Simulation summary

[PET-OMat-S (machine-learned potential)] Fe2RuAl3 (P4/mmm): volume = 12.6 Å³/atom
[vdW-DF3-opt1] Cl (I4/mmm): volume = 21.9 Å³/atom; vs experiment: Cl (Cmce): volume = 27.89 Å³/atom (55 K, diffraction)
[HLE17] ilmenite NiTiO3 (R-3), at 8 GPa (remark: doubtful): mean electron mass = 2.78 m_e
[SCAN] Pb4CdSeTe4 (I4/mmm): hole mass (harmonic mean over directions) = 0.132 m_e, median energy of the optical transitions = 2.150 eV
[PET-MAD-S 1.6+D3(BJ) (machine-learned potential)] MgZnTe2 (Pmn21), +1% uniaxial strain along [100]: volume = 30.5 Å³/atom
[r²SCAN] Ge2Si (P6_3/mmc): energy of formation = 0.65 eV/atom
[r²SCAN] KReF6 (Fm-3m), +3% uniaxial strain along [110]: net moment = 0.25 μB/atom
[rVV10] In2Ge3S3Te3 (R3m): volume = 26.5 Å³/atom
[HSE06] SrAg2CuF8 (I-4): largest spin moment on one atom = 0.801 μB
[PBEsol] InHfZr2N4 (P2/m): density = 9.253 g/cm³, mean distance to the nearest neighbour = 2.269 Å, lattice constant a = 5.598 Å, lattice constant b = 3.209 Å, lattice constant c = 5.641 Å, β of the conventional cell = 109.6 °
[PET-OMat-S (machine-learned potential)] MnCu2Ga (P4/mmm): energy of formation = -0.05 eV/atom
[r²SCAN] brownmillerite-type Ca2Al2O5, at 4 GPa: mean electron mass = 0.50 m_e
[MACE-MPA-0 (machine-learned potential)] Lu2SiSe (R-3m): volume = 23.0 Å³/atom
[r²SCAN] Fe2Cu4InGa (P4/mmm) (remark: doubtful: it includes the strain energy of another functional's geometry): energy of formation = 0.11 eV/atom
[LDA] Al5C3N (P6_3mc): energy of formation = -0.42 eV/atom
[r2SCAN+D3(BJ)] C6H6N2O2 (Pna2_1), at 2 GPa (remark: doubtful: two programs disagree under rVV10): mean electron mass = 2.63 m_e
[HSE06] LuLi6Se8 (Fm-3m): calculated band gap = 0.00 eV
[HSE06] Fe3CoNi12 (P4/mmm): energy of formation = -0.22 eV/atom
[r²SCAN] La4Fe4AlGa (C2): net moment = 0.75 μB/atom
[HSE06] LiVPtHg (F-43m): Poisson's ratio (Hill average) = 0.394, longitudinal speed of sound in a polycrystal = 3.912 km/s, transverse speed of sound in a polycrystal = 1.638 km/s, elastic Debye temperature = 223.7 K
[PBEsol+D3(BJ)] Na2O (P6_3mc) (remark: doubtful: it includes the strain energy of another functional's geometry): energy relative to the R-3m structure = -20.94 meV/atom
[PBEsol] Sc4MoIr3 (I4/mmm): density of states within about 0.2 eV of the Fermi level = 0.966 states/eV per atom, shear modulus (Hill average) = 63.05 GPa, Young's modulus (Hill average) = 167.3 GPa, elastic constant C11 = 252.6 GPa, elastic constant C12 = 108.8 GPa, elastic constant C13 = 123.0 GPa
[PBEsol] Zn3InAlSe6 (R3), +1.5% biaxial strain in the (0001) plane: volume = 24.7 Å³/atom
[HISS] CdLa2MnO6 (R-3): net moment = 0.30 μB/atom
[r2SCAN+D3(BJ)] CuInI4 (C2/m): lattice constant a = 13.87 Å, lattice constant b = 4.147 Å, lattice constant c = 7.101 Å, density = 5.666 g/cm³, mean distance to the nearest neighbour = 2.867 Å, β of the conventional cell = 99.98 °
[HSE06+BSE] HgTe (P3221), -2.4% uniaxial strain along [0001]: median energy of the optical transitions = 3.040 eV
[r²SCAN] FeIrPtGa (F-43m), on the lattice of FeIrNiGa: net moment = 0.89 μB/atom
[r2SCAN+D3(BJ)-ATM+SOC] AgAuCu3In (P3m1): density of states within about 0.4 eV of the Fermi level = 0.284 states/eV per atom
[HSE06] Cs4RbKSb2 (P-62m): density = 3.550 g/cm³, mean distance to the nearest neighbour = 3.817 Å, lattice constant a = 11.03 Å, lattice constant c = 11.98 Å, mean distance from the Sb site to its 11 nearest neighbours = 4.011 Å
[PET-OMAD-S (machine-learned potential)] Y3Ga2SiGe (Cm): volume = 21.2 Å³/atom
[GFN1-xTB (tight binding)] Si5Ge6C (P3m1), +1.5% uniaxial strain along [0001]: volume = 21.6 Å³/atom
[MACE-MPA-0+D3(BJ) (machine-learned potential)] HgMg4Se2Te3 (R3m) (remark: without LO-TO splitting): top optical phonon = 278 cm-1